Calculated properties

ordered Ga₀.₂₅Al₀.₇₅N (space group I-42m, No. 121), (100) in-plane biaxial strain of -1.5% | PBEsol | cell volume per atom: 10.5 Å³ per atom
c-BAs | MACE-MPA-0 (machine-learned potential) | cell volume per atom: 13.9 Å³ per atom; vs experiment: volume = 13.63 Å³/atom (diffraction)
ordered In₀.₂₅Ga₀.₇₅Sb (space group P-43m, No. 215) | PBEsol | cell volume per atom: 30.1 Å³ per atom
CaNi2As2 (space group I4/mmm) | vdW-DF | cell volume per atom: 18.0 Å³ per atom
O3-NaScO2 (space group R-3m), -1% biaxial strain in the (0001) plane | r2SCAN | cell volume per atom: 11.5 Å³ per atom; vs experiment: unstrained NaScO2 (R-3m): volume = 11.77 Å³/atom (diffraction)
NbVMo (space group I4mm, No. 107) | SevenNet-l3i5 (machine-learned potential) | cell volume per atom: 15.7 Å³ per atom
zinc-blende BP, +0.8% uniaxial deformation along [001] | PBEsol | cell volume per atom: 11.6 Å³ per atom; vs experiment: unstrained BP (F-43m): volume = 11.77 Å³/atom (diffraction)
ordered AlP₀.₅Sb₀.₅ (space group P-4m2, No. 115) | SCAN | cell volume per atom: 24.5 Å³ per atom
MgZnO2 (space group R-3m), +1.6% uniaxial strain along [1-100] | PBEsol | cell volume per atom: 9.6 Å³ per atom
ordered Hf₀.₅Ti₀.₅N (space group P4/nmm, No. 129) | PET-MAD-S 1.6 (machine-learned potential) | cell volume per atom: 10.7 Å³ per atom
TaP₂ (space group C2/m, No. 12) | PET-OMAD-S (machine-learned potential) | cell volume per atom: 15.6 Å³ per atom
bct In, P = 2 GPa | PET-OMat-S (machine-learned potential) | cell volume per atom: 26.2 Å³ per atom; vs experiment: In (I4/mmm) at ambient pressure: volume = 25.49 Å³/atom (diffraction)
ordered BeSe₀.₁₂₅S₀.₈₇₅ (space group F-43m, No. 216) | PBEsol | cell volume per atom: 14.5 Å³ per atom
WP (space group I41md) | PET-OMAD-S (machine-learned potential) | cell volume per atom: 14.3 Å³ per atom; vs experiment: WP (Pnma): volume = 14.39 Å³/atom (diffraction)
Hf₂TiCN₂ (space group P-3m1, No. 164) | PET-OMat-S (machine-learned potential) | cell volume per atom: 11.3 Å³ per atom
SrCu2Sb2 (space group P-3m1) | PBE | cell volume per atom: 25.2 Å³ per atom
CdZn₂S₂Se (space group I-4m2, No. 119) | PBEsol | cell volume per atom: 22.1 Å³ per atom
TaNbCN (space group P3m1, No. 156) | PBEsol | cell volume per atom: 13.3 Å³ per atom
antiperovskite Ca₃GeN | r2SCAN | cell volume per atom: 22.0 Å³ per atom; vs experiment: volume = 21.53 Å³/atom (diffraction)
Sr (space group Fm-3m, No. 225) | PBEsol | cell volume per atom: 51.8 Å³ per atom; vs experiment: volume = 56.32 Å³/atom (diffraction)
LiF (space group Fm-3m), +0.5% uniaxial strain along [001] | r2SCAN | cell volume per atom: 8.0 Å³ per atom; vs experiment: unstrained LiF (Fm-3m): volume = 8.17 Å³/atom (diffraction)
zinc-blende GaAs (space group F-43m), +4.5% biaxial strain in the (001) plane | PBEsol | cell volume per atom: 23.7 Å³ per atom; vs experiment: unstrained GaAs (F-43m): volume = 22.59 Å³/atom (diffraction)
rock-salt TaC (space group Fm-3m, No. 225) | r2SCAN | cell volume per atom: 11.1 Å³ per atom; vs experiment: volume = 11.04 Å³/atom (diffraction)
TaNbN (space group P3m1, No. 156) | RPBE | cell volume per atom: 13.8 Å³ per atom